InAl3PAs3 (Pmm2, No. 25) by DFT (r2SCAN) => calculated minimum direct band gap 1.670 eV
Mn13Fe3 (Amm2, No. 38) by DFT (PBEsol) (remark: doubtful) => total magnetic moment per atom 0.07 μB per atom
Sn2Mn3S3Se2 (R3m, No. 160) by PBEsol+DMFT => long-time d-shell moment in the paramagnet (maximum over sites) 4.320 Bohr magnetons, largest instantaneous d-shell magnetic moment 4.383 Bohr magnetons
MnZnCd2In3 (C2/m) by hybrid DFT (HSE06) => ΔHf 0.08 eV/atom
Mo2SSe3 (Pmm2, No. 25) by HISS => calculated minimum direct band gap 1.361 eV
Ga2F3 (C2/m, No. 12) by DSH => calculated minimum direct band gap 4.289 eV, median of the energy distribution of optical transitions 7.323 eV
Ba5N4 (Cmce, No. 64) by DFT (r2SCAN) => hole conductivity effective mass (directional harmonic mean) 0.621 m_e
Cu2SiSe3 (P21/c), +1.5% biaxial strain in the (001) plane by DFT (PBEsol) => hole conductivity effective mass (directional harmonic mean) 1.179 m_e, elastic strain energy 2.328 meV atom⁻¹, average in-plane stress (tensile positive) 1.248 GPa
AgNiS2 (P6_3/mmc, No. 194), +1.5% biaxial strain in the (0001) plane by PBEsol+SOC => electronic density of states near the Fermi level (within about 0.2 eV) 0.670 states/eV per atom
zinc-blende CdSe (F-43m, No. 216), +1.5% uniaxial strain along [111] by hybrid DFT (HSE06) => conduction-band effective mass 0.11 m_e [expt.: CdSe (F-43m): electron mass 0.119 m_e (film, doped, 10.5 nm, 4.2 K, cyclotron resonance)]
Pd4AuCuSn2 (Pmmm) by DFT (r2SCAN) => calculated bandgap 0.00 eV
Fe5Pt4Mn (Pmmm) by DFT (r2SCAN) => calculated bandgap 0.00 eV
FePt2Ni (P4/mmm), +1.5% biaxial strain in the (001) plane by EAM (force field) => average volume per atom 12.7 Å³ per atom
9R-BaRuO3 (R-3m) by DFT (r2SCAN) => cell parameter a 5.754 Å, lattice parameter c 21.58 Å, crystal density 6.919 g/cm3, mean distance to the closest neighbouring atom 2.169 Å, shortest O–neighbor distance in the first coordination shell 1.975 Å, maximum first-shell O–neighbour separation r_max 2.007 Å [expt.: a = 5.75, c = 21.6 Å (9R, ceramic)]
Nb2Pd2GeSi (Pmc2_1, No. 26) by HSEsol => electronic density of states near the Fermi level (within about 0.4 eV) 0.416 states/eV per atom
Li2CdSiS2Se2 (Cc, No. 9), +0.75% biaxial strain in the (001) plane by DFT (PBEsol) => average volume per atom 22.0 Å³ per atom
Ag15P4S16Cl3 (I-43d, No. 220) by DFT (PBEsol) (remark: without LO-TO splitting) => highest-frequency Γ mode without LO–TO splitting 539 cm^-1
W4CuAgGa2 (Pm, No. 6), +3% biaxial strain in the (001) plane by DFT (PBEsol) => average volume per atom 15.7 Å³ per atom
ZrICl (P1, No. 1), P1 order by DFT (LDA) (remark: doubtful: it includes the strain energy of another functional's geometry) => energy relative to the ordered C2/m structure 20.32 meV atom⁻¹
YZr2Ge4 (Immm) by hybrid DFT (HSE06) => average volume per atom 20.1 Å³ per atom
Mg2TlAl2 (P2/m, No. 10) by DFT (PBEsol) => frequency of the lowest Γ-point optical mode (negative values denote imaginary frequencies) 45.65 cm^-1
ScBiO4 (Cmmm, No. 65), +0.5% biaxial strain in the (010) plane by hybrid DFT (HSE06) => photon energy at which the absorption coefficient reaches 10 μm⁻¹ 3.533 eV, spectral reflectance at 589 nm 14.20 %, index of refraction n for 589 nm light 2.209, extinction coefficient κ (λ = 589 nm) 0.005, index of refraction n for 193 nm light 2.158, extinction coefficient κ (λ = 193 nm) 0.440
C5H5ClIN (P2_1/m, No. 11) by HSE06+D3(BJ) => calculated bandgap 3.07 eV
Pt6InAl (P4/mmm, No. 123) by SCAN => average volume per atom 14.9 Å³ per atom